DFT results

- Ba2AlTaO6 (space group Fm-3m): GW (G0W0@PBEsol) computed Eg^dir 5.262 eV
- Cd4AsPCl2 (space group Pm), ordering with Pm symmetry, 46% of pairs unlike: DFT-PBEsol volume 28.0 Å³/atom
- MgHfO3 (space group R3m): vdW-DF-cx hole effective mass (harmonic mean over directions) 1.701 m₀
- CoAl5 (space group P4/mmm): MACE-MPA-0 (machine-learned potential) lowest Γ-point phonon frequency excluding acoustic modes (imaginary reported as negative) 70.49 1/cm
- PtCoOSe (space group R3m), +0.75% uniaxial strain along [1-100]: DFT-PBE avg. Fermi velocity vF 3.148 10⁵ m/s, strain energy 0.221 meV atom⁻¹, σ (uniaxial, tension positive) 0.822 GPa
- CaCoNiSb2 (space group I-4m2): DFT-PBEsol magnetic moment 0.13 μB/atom
- GaAlNAs (space group P3m1), +1.6% biaxial strain in the (0001) plane: DFT-PBEsol strain component in the direction normal to (0001) -0.899 %
- Ta2WRu (space group P4/mmm), +3% [110] uniaxial strain: DFT (r2SCAN) density of states within about 0.2 eV of the Fermi energy 0.361 states/eV per atom, strain energy 12.35 meV atom⁻¹, σ (uniaxial, tension positive) 8.053 GPa
- Li5PS4Cl2 (space group Amm2): DFT-PBEsol (remark: without LO-TO splitting) ω_max(Γ) 541 1/cm
- NiPd5Br2, sheet: DFT-PBE density of states within about 0.2 eV of the Fermi energy 1.640 states/eV per atom, spin polarization P close to the Fermi level -55.26 %, highest spin moment of any atom 1.184 μ_B
- LiC (space group Immm), (001) in-plane biaxial strain of +2%, no out-of-plane cell relaxation: DFT-PBE lowest Γ-point phonon frequency excluding acoustic modes (imaginary reported as negative) 275.8 1/cm
- LaLuO3 (space group P3m1): DFT-PBEsol formation energy from the elements -3.45 eV per atom
- Mo2VReS8 (space group P-6m2): PBE+D3(BJ) (remark: doubtful) spin polarization P close to the Fermi level 4.40 %
- enargite-type Cu3PS4: PET-OMAD-S (machine-learned potential) volume 16.7 Å³/atom [lab value: volume 17.52 Å³/atom (diffraction)]
- Pb2ZrTiO6 (space group P4/mmm), under 6 GPa: mBJ hole effective mass (harmonic mean over directions) 0.541 m₀
- RuCuAl4 (space group P2_1/m): DFT-PBEsol lattice constant a 4.119 angstrom, lattice parameter b 5.613 angstrom, unit cell dimension c 8.272 angstrom, mass density 4.741 g/cm³, mean nearest-neighbor separation 2.480 angstrom, ∠(a, c) of the conventional cell 93.46 °